DFT results

At the DFT (PBE) level, Sb4O5S5 (P-1) shows a volume per atom of 23.6 Å³ per atom.
According to SevenNet-0+D3(BJ) (machine-learned potential), ordered AlP₀.₅As₀.₅ (R3m) has a volume per atom of 21.5 Å³ per atom.
At the SevenNet-l3i5 (machine-learned potential) level, Sc₂GaAlO₆ (P-6m2) (uniaxially strained by -2.25% along [1-100]) shows a volume per atom of 10.9 Å³ per atom.
Experimentally, SiO2 (P42/mnm) has a volume of 7.75 Å³/atom (diffraction). At the PET-OMat-S+D3(BJ) (machine-learned potential) level, rutile-type silica shows a volume per atom of 7.9 Å³ per atom.
Experiment gives unstrained CaZrO3 (Pm-3m) a volume of 12.99 Å³/atom (diffraction). At the rigid-ion Morse (force field) level, CaZrO3 (P3m1) (+1% biaxial strain in the (0001) plane) shows a volume per atom of 13.0 Å³ per atom.
At the revTPSS level, MnFe₇B₄ (Cmm2) shows a volume per atom of 8.8 Å³ per atom.
When MgF2 (P42/mnm) is measured, the volume is 10.73 Å³/atom (diffraction). At the rSCAN level, fluorite MgF2 (Fm-3m) shows a volume per atom of 9.8 Å³ per atom.
In experiments on Sn (I41/amd), the volume is 27.06 Å³/atom (298 K, diffraction). According to DFT (PBE), simple cubic tin has a volume per atom of 29.5 Å³ per atom.
According to SevenNet-l3i5 (machine-learned potential), BaMoSb₂ (I4/mmm) has a volume per atom of 31.2 Å³ per atom.
At the PBE+D3(BJ) level, Mg₂Cd₂Se₃Te (Cm) (+1.2% isotropic strain within the (001) plane) shows a volume per atom of 28.8 Å³ per atom.
At the DFT (PBEsol) level, BaMgBiCl (P4/nmm) (under 1.5 GPa pressure) shows a volume per atom of 33.6 Å³ per atom.
In the lab, unstrained NaVO3 (Cc) shows a volume of 13.74 Å³/atom (diffraction). According to DFT (PBEsol), alpha-sodium metavanadate (C2/c) (+1% isotropic strain within the (100) plane) has a volume per atom of 14.2 Å³ per atom.
At the DFT (PBE) level, CuAl3 (P-3m1) shows a volume per atom of 15.1 Å³ per atom.
At the MACE-MPA-0 (machine-learned potential) level, TiC₃O₈ (C2) shows a volume per atom of 9.5 Å³ per atom.
At the DFT (PBE) level, KFeHf2O6 (Amm2) shows a volume per atom of 14.0 Å³ per atom.
Measurements on unstrained PtSe2 (P-3m1) find a volume of 20.18 Å³/atom (diffraction). According to DFT (LDA), CdI2-type platinum diselenide (uniaxially strained by -3% along [1-100]) has a volume per atom of 19.0 Å³ per atom.